DFT results

TiNbAl6 [P4/mmm, no. 123] was studied in PBEsol (remark: without LO-TO splitting), where its top zone-centre optical mode equals 357 cm-1.

Within HSE06@PBE, calcio-olivine (Ca2SiO4) (under biaxial strain of -4.5% in the (001) plane, other dimensions fixed) is found to have a calculated VBM–CBM gap of 6.37 eV.

Within r2SCAN, Ga [R-3m, no. 166] is found to have a V/N of 21.7 Å³ per atom. Experimentally, Ga (Cmcm) has a volume of 18.63 Å³/atom (220 K, diffraction).

Within PET-OMat-S (machine-learned potential), WNb3 [P4/mmm, no. 123] (biaxial ε∥ = +1.6%, (100) plane) is found to have a strain energy of 2.572 meV/atom and an average in-plane stress (σxx + σyy)/2 (tensile > 0) of 1.683 GPa.